When tungsten in Im3̄m is calculated with RPBE, the volume is 16.3 Å3/atom. Measurements on it find a volume of 15.85 Å³/atom (298 K, diffraction).
When zincite (zinc oxide) is calculated with GGA-PBE, the a-axis length is 3.282 Å and the c is 5.298 Å. Experimentally, it has a = 3.25, c = 5.21 Å.